Simulation summary

1. Li4CaB2O6 in Pnnm, +1.5% biaxial strain in the (100) plane: GGA-PBE energy relative to the unstrained cell 1.448 meV/atom, mean in-plane stress, positive in tension 1.821 GPa
2. Nb3Se4 in P63/m: PET-MAD-S 1.6 (machine-learned potential) bulk modulus 70 GPa
3. SrMgCuP₂ in P3m1: GGA-PBEsol volume 20.5 Å³ per atom
4. TiPt₂NiSi₄ in Pm: r²SCAN density of states within about 0.2 eV of the Fermi level 0.499 states/eV per atom
5. Sc₂AgTiN₄ in P-6m2: PET-MAD-S 1.6 (machine-learned potential) volume 13.0 Å³ per atom
6. TiMo2Si6 in C222, +1.5% shear strain between [010] and [001]: GGA-PBEsol mean distance to the nearest neighbour 2.513 Å, shortest distance from Mo to its first shell of neighbours 2.543 Å, longest distance from Mo to its first shell of neighbours 2.720 Å
7. CuZnO₂ in P3m1: r²SCAN magnetic moment 0.25 μB per atom
8. TiMo₄Cr₃N₈ in P3m1, -1.5% biaxial strain in the (0001) plane: MACE-MPA-0 (machine-learned potential) volume 9.2 Å³ per atom
9. Li₂Gd₂SiGe in Pmmn: PBE+U lattice constant a 4.435 Å, lattice constant b 14.47 Å, lattice constant c 7.676 Å
10. V₃Zn in Pmm2: vdW-DF-cx density of states within about 0.2 eV of the Fermi level 1.192 states/eV per atom
11. PtTe2 in P-3m1: r2SCAN+D3(BJ) lattice constant a 4.041 Å, lattice constant c 5.246 Å, density 10.08 g/cm³, mean distance to the nearest neighbour 2.700 Å, shortest distance from Pt to its first shell of neighbours 2.700 Å, longest distance from Pt to its first shell of neighbours 2.700 Å; vs expt.: a = 4.01, c = 5.201 Å (CdI2 type), density = 9.8 g/cm³ (CdI2 type, single crystal, slightly Pt-deficient, trace S, hydrostatic weighing)
12. BiScSTe₂, 2D sheet: HSE calculated smallest direct gap 1.410 eV
13. corundum-type lutetium sesquisulfide: TPSS (remark: doubtful: the result may have an error that comes from the set-up or the analysis) volume 22.0 Å³ per atom
14. AgCuAl in P3m1, +2.4% uniaxial strain along [0001], other dimensions held: PET-OMAD-S (machine-learned potential) energy relative to the unstrained cell 5.308 meV/atom, uniaxial stress, positive in tension 4.718 GPa
15. CuAu-type InGaP₂: LDA (remark: without LO-TO splitting) highest zone-center phonon 347 cm⁻¹; vs expt.: InGaP2 (alloy, F-43m): highest zone-centre phonon = 372 cm⁻¹ (infrared transmission)
16. WMo in C2/m, +1% uniaxial strain along [010]: PET-OMAD-S (machine-learned potential) volume 15.6 Å³ per atom
17. MgFeO₃ in R-3, +2% biaxial strain in the (0001) plane: SevenNet-l3i5 (machine-learned potential) volume 10.7 Å³ per atom
18. MoSSe, sheet, +1.5% biaxial strain in its plane: LDA energy relative to the unstrained cell 6.604 meV/atom, mean in-plane stress, positive in tension 2.315 N/m
19. W₂MoN₃ in P-6m2, +1% biaxial strain in the (0001) plane: GGA-PBEsol strain normal to the (0001) plane -0.691 %
20. wurtzite aluminium antimonide, -3% biaxial strain in the (0001) plane: GW (G0W0@PBEsol) calculated band gap 1.39 eV; vs expt.: unstrained AlSb (phase not stated): band gap = 1.6 eV (indirect, approximate absorption edge, optical absorption)
21. AlWMo in Imm2, at 4 GPa: EAM (force field) volume 16.9 Å³ per atom
22. YbGeP₂ in P3m1: RPBE density of states within about 0.2 eV of the Fermi level 1.337 states/eV per atom, mean Fermi velocity 1.241 10⁵ m/s
23. Ca₂AsCl in P3m1: GGA-PBEsol (remark: doubtful) hole mass (harmonic mean over directions) 0.989 m_e
24. YAlN2 in P-6m2: GGA-PBE density 4.203 g/cm³, mean distance to the nearest neighbour 2.170 Å, lattice constant a 3.759 Å, lattice constant c 4.645 Å, mean distance from the Y site to its 5 nearest neighbours 2.231 Å